Computed values

With DFT-PBE, we obtain for rock-salt HfN [Fm-3m] (-0.8% uniaxial strain along [110]) a volume per atom of 11.6 Å3/atom. As measured, unstrained HfN (Fm-3m) has a volume of 11.53 Å³/atom (diffraction).